DFT results

compound	symmetry	system	method	volume [Å^3/atom]	observed
tin silicide (SnSi4)	Cm, no. 8	+1.2% isotropic strain within the (001) plane	GFN1-xTB (tight binding)	24.1	-
NiSi2	I4/mmm	-	DFT-PBE	12.9	NiSi2 (Fm-3m): volume = 13.17 Å³/atom (diffraction)
Sc3GaN4	Cmmm	-	r2SCAN+SOC	10.9	-
Na1 S1 Se1 Ta1	P-6m2, no. 187	-	DFT (LDA)	18.1	-
bcc Fe	-	-	MEAM (force field)	11.7	volume = 11.70 Å³/atom (8 K, diffraction)
zirconium titanium sulfide (ZrTiS4)	I-4m2, no. 119	-1% isotropic strain within the (110) plane	PET-OMat-S (machine-learned potential)	22.4	-
WReSe4	P-6m2	at 1 GPa	PBE+D3(BJ)	19.2	-
niobium vanadium boride (Nb3VB4)	Pm, no. 6	-	PET-OMat-S (machine-learned potential)	11.0	-